{"formula": "Mg2SnSe6S", "case": "sheet", "xc": "DFT (PBE)", "mean nearest-neighbour (NN) spacing [Å]": 2.525, "height difference Δz between the highest and lowest atoms [Å]": 3.791, "a-axis length [Å]": 6.988, "average distance from the Sn site to its 4 nearest neighbors [Å]": 2.533}
{"formula": "MgZn₃S₂Se₂", "sg": "P3m1, trigonal", "case": "-2.25% axial strain in the [0001] direction", "xc": "PBE+D3", "energy relative to the unstrained structure [meV per atom]": 3.195, "applied uniaxial stress (σ > 0 for tension) [GPa]": -2.080}
{"formula": "HfSnSe₂Te₂", "sg": "Pm, monoclinic", "case": "+2.4% (100) biaxial strain, out-of-plane dimension fixed", "xc": "r2SCAN+D3(BJ)", "remark": "doubtful", "average DOS within approximately ±0.2 eV of the Fermi level [states/eV per atom]": 0.237}
{"formula": "YNi₄B", "sg": "P6/mmm, hexagonal", "case": "+3.6% (101̄0) biaxial strain, out-of-plane dimension fixed", "xc": "DFT (PBEsol)", "calculated band-gap energy [eV]": 0.0, "experiment": "unstrained YNi4B (P6/mmm): band gap 0 eV (a metal, no gap)"}
{"formula": "AuCuSn₈", "sg": "C222, orthorhombic", "case": "+1.5% shear, axes [100] and [001]", "xc": "SCAN", "remark": "doubtful", "average DOS within approximately ±0.2 eV of the Fermi level [states/eV per atom]": 0.421}
{"formula": "Y₂InAs₃", "sg": "P6̄m2, hexagonal", "xc": "PET-MAD-S 1.6 (machine-learned potential)", "remark": "without LO-TO splitting", "highest-frequency Γ mode without LO–TO splitting [cm⁻¹]": 215}
{"formula": "NaCl-type tin monosulfide", "xc": "DFT (PBEsol)", "Hill shear modulus [GPa]": 33.70, "Hill-averaged Young's modulus [GPa]": 85.64, "elastic modulus C11 [GPa]": 157.2, "elastic modulus C12 [GPa]": 14.78, "elastic modulus C44 [GPa]": 19.35, "Poisson's ratio from the Hill-averaged bulk and shear moduli": 0.271, "experiment": "SnS (Pnma): shear modulus 23.11 GPa (polycrystal, 97% dense, ultrasonic speeds), Young's modulus 39.6 GPa (ultrasonic pulse echo), Poisson's ratio 0.37 (ultrasonic pulse echo)"}
{"formula": "ordered Mg₀.₆Zn₀.₄O", "sg": "C2/m, monoclinic", "case": "biaxial ε_∥ = +1.6%, (001) plane", "xc": "HSE06@PBE", "calculated minimum vertical band gap [eV]": 4.509}
{"formula": "ordered GaTe₀.₂₅Se₀.₇₅", "sg": "P3m1, trigonal", "case": "+1.2% axial strain in the [112̄0] direction", "xc": "PBE+D3(BJ)", "remark": "without LO-TO splitting", "highest-frequency Γ mode without LO–TO splitting [cm⁻¹]": 300}
{"formula": "HfZrV2O8", "sg": "C222", "case": "on the lattice of HfZrSi2O8", "xc": "DFT (PBEsol)", "average DOS within approximately ±0.4 eV of the Fermi level [states/eV per atom]": 0.389, "electron spin polarization in an energy window around E_F [%]": 85.22, "largest atomic spin magnetic moment [μ_B]": 0.918}
{"formula": "InTe", "sg": "Immm", "xc": "PET-OMAD-S (machine-learned potential)", "compression modulus [GPa]": 47, "experiment": "InTe (I4/mcm): bulk modulus 28.7 GPa (high-pressure diffraction)"}
{"formula": "FeCu", "sg": "R3̄m, rhombohedral", "xc": "DFT (PBEsol)", "average DOS within approximately ±0.2 eV of the Fermi level [states/eV per atom]": 0.883, "Fermi velocity averaged over the Fermi surface [10⁵ m/s]": 3.690, "electron spin polarization in an energy window around E_F [%]": -39.57, "largest atomic spin magnetic moment [μ_B]": 2.264, "experiment": "Fe0.5Cu0.5 (alloy, Fm-3m): ordered moment 2.35 μB (for Fe, low-temperature saturation magnetization)"}
{"formula": "sodium thioantimonate (Na₃SbS₄)", "sg": "I4̄3m, cubic", "case": "under an applied pressure of 2 GPa", "xc": "GLLB-SC", "average electron effective mass [mₑ]": 1.03}
{"formula": "layered lithium niobite", "case": "biaxial ε_∥ = +1%, (0001) plane", "xc": "DFT (PBE)", "remark": "without LO-TO splitting", "highest-frequency Γ mode without LO–TO splitting [cm⁻¹]": 673}
{"formula": "TiZrGe", "sg": "Cmcm", "case": "-2.4% biaxial strain in the (001) plane", "xc": "DFT (PBEsol)", "cell volume per atom [Å3/atom]": 17}
{"formula": "In₂GaAl₃P₂N₄", "sg": "P1, triclinic", "case": "biaxial ε_∥ = +3.6%, (001) plane", "xc": "PET-OMat-S+D3(BJ) (machine-learned potential)", "cell volume per atom [Å3/atom]": 16}